According to DFT-HSE06, RaBaBr<sub>4</sub> (I4<sub>1</sub>/amd) has a theoretical electronic band gap of 5.62 eV.

According to DD-r2SCANH with spin-orbit coupling, CsSr<sub>3</sub>GeCl<sub>3</sub> (Pm-3m) has a theoretical electronic band gap of 0.81 eV.

At the DFT-HSE06 level, CeTi<sub>2</sub>O<sub>6</sub> (C2/c) shows a theoretical electronic band gap of 3.20 eV. As measured, CeTi2O6 (C2/m) has a band gap of 2.7 eV.

At the DD-r2SCANH with spin-orbit coupling level, Pt<sub>4</sub>Si<sub>3</sub>P<sub>2</sub>S<sub>3</sub> (R3) shows a theoretical electronic band gap of 1.86 eV.

At the DFT-HSE06 level, La2SnCl2 (R-3m) shows a theoretical electronic band gap of 0.37 eV.

At the DFT-HSE06 level, SrBiO<sub>2</sub>Cl (Cmcm) shows a theoretical electronic band gap of 4.50 eV. In the lab, it shows a band gap of 3.5 eV (powder).

According to DFT-HSE06, HgI2 (Cmc21) has a theoretical electronic band gap of 2.55 eV. In experiments on it, the band gap is 2.39 eV (β).

According to GW (G0W0 from r2SCAN), LaHS (P63/mmc) (start: r²SCAN) has a theoretical electronic band gap of 3.71 eV.

According to DFT-r2SCAN, LuAuAl (P-6m2) has a theoretical electronic band gap of 0.00 eV.

According to DFT-r2SCAN, Ag<sub>2</sub>RuNbO<sub>6</sub> (R-3) has a theoretical electronic band gap of 0.00 eV.

According to DFT-HSE06, K<sub>2</sub>TlAg<sub>3</sub>S<sub>3</sub> (Cmcm) has a theoretical electronic band gap of 2.24 eV.

According to DFT-r2SCAN, VMoCr2Ge (R3m) (nonmagnetic calculation) has a theoretical electronic band gap of 0.00 eV.

At the r2SCAN+rVV10 level, V<sub>3</sub>Fe<sub>2</sub>RuSb<sub>3</sub> (Imm2) shows a theoretical electronic band gap of 0.00 eV.

At the DFT-HSE06 level, Mg<sub>2</sub>AlF<sub>7</sub> (Cm) shows a theoretical electronic band gap of 8.61 eV.

At the DFT-HSE06 level, Sr<sub>2</sub>RhH<sub>5</sub> (P4/nmm) shows a theoretical electronic band gap of 1.27 eV.

At the DFT-HSE06 level, CaSc<sub>2</sub>ON<sub>2</sub> (I4/mmm) shows a theoretical electronic band gap of 1.51 eV.

According to r2SCAN+U, Ni<sub>3</sub>Fe<sub>3</sub>O<sub>8</sub> (R-3m) has a theoretical electronic band gap of 0.00 eV.

According to DFT-HSE06, BaHgSe2 (Pmc21) has a theoretical electronic band gap of 1.60 eV. As measured, it has a band gap of 1.56 eV (optical diffuse reflectance spectroscopy).

At the DFT-HSE06 level, calcium chloride (CaCl<sub>2</sub>) (Fm-3m) shows a theoretical electronic band gap of 6.27 eV. When CaCl2 (Pnnm) is measured, the band gap is 10.5 eV (single crystal, XPS and quantum yield).

At the DFT-PBE level, potassium disulfate (K<sub>2</sub>S<sub>2</sub>O<sub>7</sub>) (C2) shows a theoretical electronic band gap of 4.86 eV.

At the DFT-HSE06 level, Na<sub>2</sub>MnRuO<sub>4</sub> (P2/m) shows a theoretical electronic band gap of 1.72 eV.

According to DFT-PBE, SnPSe3 (P21/c) has a theoretical electronic band gap of 1.29 eV. When it is measured, the band gap is 1.73 eV (single crystal).

At the GW (G0W0 from r2SCAN) level, Cs<sub>2</sub>CuSb (Cmcm) (start: r²SCAN) shows a theoretical electronic band gap of 2.00 eV.

According to DFT-r2SCAN, IrBr<sub>2</sub>F<sub>4</sub> (C2/m) has a theoretical electronic band gap of 0.00 eV.

At the r2SCAN0 level, Cs<sub>2</sub>ThCl<sub>6</sub> (Fm-3m) shows a theoretical electronic band gap of 7.62 eV.

At the DFT-HSE06 level, Ba<sub>2</sub>MgAs<sub>2</sub>O<sub>6</sub> (R-3m) shows a theoretical electronic band gap of 4.50 eV.

At the r2SCAN+rVV10 level, mercury(II) bromide iodide (HgIBr) (Pna2<sub>1</sub>) shows a theoretical electronic band gap of 2.07 eV. As measured, HgIBr (alloy, Cmc21) has a band gap of 2.7 eV (approximate absorption edge from UV-vis diffuse reflectance).

According to DFT-HSE06, Li3BeBrF4 (R3m) has a theoretical electronic band gap of 7.35 eV.

According to DFT-HSE06, NiMnI2 (P3m1) has a theoretical electronic band gap of 2.01 eV.

At the r2SCAN+rVV10 level, barium titanium sulfide (BaTiS<sub>3</sub>) (P6<sub>3</sub>mc) shows a theoretical electronic band gap of 0.15 eV. Experiment gives BaTiS3 (hexagonal room-temperature phase, P63cm) a band gap of 0.3 eV (300 K, scanning tunnelling spectroscopy).

At the DFT-r2SCAN level, tristrontium silicate (Sr<sub>3</sub>SiO<sub>5</sub>) (I4/mcm) shows a theoretical electronic band gap of 4.65 eV.

According to DFT-r2SCAN, MoRe<sub>2</sub>Se<sub>4</sub> (P-1) has a theoretical electronic band gap of 1.34 eV.